Calculated properties

Compound & Symmetry & System & Functional & Remark & Result & lab value \\
\hline
ZnCN2 & R-3m & - & GLLB-SC & - & average electron effective mass 0.66 m_e & - \\
AlAuSr$_{2}$ & R3m, rhombohedral & - & PBEsol & - & compression modulus 22 GPa & - \\
RhVNb$_{2}$ & P4/mmm, tetragonal & (001) biaxial strain, ε = +3% & r2SCAN & - & density of states within about 0.2 eV of the Fermi energy 0.871 states/eV per atom; avg. Fermi velocity v$_{F}$ 3.102 10⁵ m/s; energy difference ΔE with respect to the unstrained lattice 27.41 meV per atom; ⟨σ$_{∥}$⟩ (tension positive) 8.979 GPa & - \\
AuY$_{3}$Mg$_{3}$Si$_{2}$ & P$\bar{6}$2m, hexagonal & - & HSEsol & - & computed energy band gap 0.00 eV & - \\
Zn$_{3}$AuLa$_{2}$ & Pmm2, orthorhombic & - & r2SCAN & - & density of states within about 0.4 eV of the Fermi energy 0.795 states/eV per atom; max. Γ phonon freq. (computed cell) 179.2 1/cm & - \\
SnSi$_{3}$CGe$_{3}$ & Pmm2, orthorhombic & - & LDA & - & lowest Γ-point phonon frequency excluding acoustic modes (imaginary reported as negative) 94.93 1/cm & - \\
Al$_{2}$GaN$_{3}$ & Imm2, orthorhombic & - & HSE06 & - & ΔH$_{f}$ -1.17 eV/atom & - \\
Ba$_{2}$NF & R$\bar{3}$m, rhombohedral & - & r2SCAN & without LO-TO splitting & top zone-centre optical mode 391 1/cm & - \\
ordered CaS$_{0.25}$Se$_{0.75}$ & P4/mmm, tetragonal & - & PBEsol & - & compression modulus 54 GPa & - \\
cubic calcium metagermanate perovskite & - & - & HSE06 & - & computed energy band gap 2.81 eV & - \\
Li2CaOSe & P4/mmm & - & PBEsol & - & hole eff. mass (directional harmonic avg.) 0.648 m_e; isotropic shear modulus μ (Hill approximation) 47.07 GPa; Young's modulus (Voigt–Reuss–Hill average) 113.6 GPa; C11 112.4 GPa; C12 52.86 GPa & - \\
D019 Fe3Ga & P63/mmc & - & LDA & - & density of states within about 0.2 eV of the Fermi energy 1.104 states/eV per atom; spin polarization near the Fermi level 13.14 %; highest spin moment of any atom 1.744 Bohr magnetons & Fe3Ga (Fm-3m): ordered moment 1.7 μB (for Fe) \\